Crystal & Space group & Case & Functional & Remark & Result & measured \\
\hline
CsHF & C2/m & - & DFT-PBEsol & - & static dielectric constant κ 6 & - \\
AgAl & Cmcm & - & DFT-HSE06 & doubtful & mean magnitude of the group velocity on the Fermi surface 12.74 10⁵ m/s & - \\
Ga2PN & P4/mmm & -1.2% biaxial strain in the (001) plane & DFT-r2SCAN & - & lowest optical-branch frequency at the BZ center (negative for an imaginary mode) -248.7 cm^-1 & - \\
Ti2Ta3 & C2/m & - & DFT-r2SCAN & - & mean bond length between the Ti site and its 8 nearest neighbours 2.860 Å & - \\
Sr6AgN & C2/m & - & DFT (LDA) & without LO-TO splitting & highest optical phonon frequency at Γ 304 cm^-1 & - \\
B2 MnPd & Pm-3m & +2.4% biaxial strain in the (001) plane & SCAN & not the ground state; doubtful & mean magnitude of the group velocity on the Fermi surface 7.011 10⁵ m/s & - \\
La2ZnPtO6 & R-3 & - & DFT-r2SCAN & - & lowest optical-branch frequency at the BZ center (negative for an imaginary mode) 51.64 cm^-1; mean high-frequency relative permittivity 5.824; zero-frequency electronic refractive index (directional average) 2.413; Δn (ne − no) -0.086 & - \\
Pr2Mn4Si3Ge & Amm2 & - & DFT-HSE06 & doubtful: it includes the strain energy of another functional's geometry & energy of mixing ΔE_mix (reference states: PrMn2Si2 and PrMn2Ge2, both in space group I4/mmm) 2.515 meV/atom & - \\
Hf8CoRhZn2 & I4/mmm & - & GAM & - & formation energy -0.2 eV per atom & - \\
Ca3MgCdAl & I4/mmm & - & DFT-HSE06 & - & formation energy -0.2 eV per atom & - \\
AgCu8 & I4/mmm & +0.8% biaxial strain in the (001) plane & DFT-HSE06 & - & computed E_gap 0.0 eV & - \\
BaAl2O4 & P6_322 & - & DFT-HSE06 & - & lowest optical-branch frequency at the BZ center (negative for an imaginary mode) 44.84 cm^-1 & - \\
Ga3SbAs2 & I-4m2 & - & DFT-PBEsol & - & lowest optical-branch frequency at the BZ center (negative for an imaginary mode) 55.86 cm^-1; average lattice thermal conductivity at 300 K 19.24 W/m·K; 300 K lattice thermal conductivity (LTC) transverse to the c axis 20.81 W/m·K; mean phonon thermal conductivity κph at 300 K, excluding phonon-isotope scattering 19.59 W/m·K & - \\
PdSb2 & Pnnm & +2.4% uniaxial strain along [010], other dimensions held & DFT-HSE06 & - & lowest optical-branch frequency at the BZ center (negative for an imaginary mode) 69.65 cm^-1 & - \\
Sc3Al3N2O6 & C2/m & - & DFT-PBEsol & - & formation energy -2.7 eV per atom & - \\
RuAl5 & Pmmm & - & mBEEF & - & computed E_gap 0.0 eV & - \\
Ge4SSeTe2 & R-3m & - & DFT-r2SCAN & - & lowest optical-branch frequency at the BZ center (negative for an imaginary mode) -135.4 cm^-1 & - \\
Ta2NbVN4 & Pmm2 & - & DFT-HSE06 & - & volume per atom 10 Å^3/atom & - \\
Pb4MgSe2Te3 & R3m & - & HISS & - & computed Eg (direct) 1.176 eV & - \\
VRhZn & P4/nmm & -2% biaxial strain in the (001) plane & DFT-PBEsol & - & energy relative to the unstrained structure 8.271 meV/atom; mean biaxial stress (tension positive) -5.011 GPa & - \\
AlVO4 & Fd-3m & - & r2SCAN+D3(BJ)-ATM & - & formation energy -2.7 eV per atom & - \\
KAuI2 & P6_3/mmc & - & DFT-PBEsol & - & static dielectric constant κ 4 & - \\
SnB2TiSe6 & R-3 & - & DFT-PBEsol & - & c33 46.30 GPa; c44 21.06 GPa; isotropic Poisson ratio (VRH) 0.305; longitudinal wave speed cL in a polycrystal 4.029 km/s; polycrystalline transverse sound velocity 2.133 km/s; Debye temperature from elastic constants 250.8 K & - \\
RhAl & P4/mmm & - & AM05 & - & in-plane ρλ product 16.90 10⁻¹⁶ Ω m²; product of resistivity and electron mean free path along the c direction 16.46 10⁻¹⁶ Ω m² & - \\
BaCdIn3 & I-4m2 & -2% uniaxial strain along [100] & PET-MAD-S 1.6 (machine-learned potential) & - & lowest optical-branch frequency at the BZ center (negative for an imaginary mode) 31.14 cm^-1 & - \\
SnSeTe & P-3m1 & +3% biaxial strain in the (0001) plane & DFT (LDA) & doubtful: it relaxed to a cell whose proportions differ from the given one's by over 8% & lowest optical-branch frequency at the BZ center (negative for an imaginary mode) 41.18 cm^-1 & - \\
LiZnPSe4 & I-4 & - & r2SCAN0 & - & computed E_gap 3.6 eV & - \\
CaZrPbO5 & P-1 & +2.4% uniaxial strain along [100], other dimensions held & DFT-HSE06 & - & computed E_gap 2.8 eV & - \\
SiO2 & P2_1 & - & SCAN+rVV10 & - & volume per atom 14 Å^3/atom & SiO2 (P3221): volume 12.56 Å³/atom (298 K, diffraction) \\
CsRbLi4BiSb & Pmm2 & - & DFT-r2SCAN & - & formation energy -0.7 eV per atom & - \\
ordered CdS0.25Se0.75 & Pm & +1.6% biaxial strain in the (001) plane, other dimensions held & PET-OMat-S (machine-learned potential) & - & lowest optical-branch frequency at the BZ center (negative for an imaginary mode) 38.46 cm^-1 & - \\
WMoNiAl & F-43m & - & DFT-PBEsol & - & electronic density of states near the Fermi level (within about 0.2 eV) 0.833 states/eV per atom; mean magnitude of the group velocity on the Fermi surface 3.105 10⁵ m/s; Voigt–Reuss–Hill shear modulus 67.96 GPa; aggregate Young's modulus Y (VRH) 185.3 GPa; c11 277.4 GPa; c12 200.6 GPa & - \\